Simulation summary

At the GGA-PBEsol level, WMoO6 (P4mm) (-1.6% biaxial strain in the (001) plane) (remark: doubtful) shows a lattice constant c of 4.034 Å and a shortest distance from Mo to its first shell of neighbours of 1.710 Å.
At the rSCAN level, the tantalum tungsten molybdenum sulfide TaWMo₂S₈ (Pmm2) shows a calculated band gap of 0.00 eV.
At the GGA-PBE level, CSiO₄ (I4̄) (remark: without LO-TO splitting) shows a highest zone-center phonon frequency of 1072 cm-1.
At the r2SCAN+rVV10 level, r-boron nitride (R3m) shows a calculated smallest direct gap of 5.322 eV. As measured, BN (hexagonal (h-BN), P63/mmc) has a smallest direct gap of 6.45 eV (film, doped, 300 K, photocurrent excitation spectroscopy).